Within HSE06, B2 TiRu (uniaxial strain ε = -1.5% along [111]) is found to have a volume of 14.2 Å³/atom. As measured, unstrained TiRu (Pm-3m) has a volume of 14.42 Å³/atom (diffraction).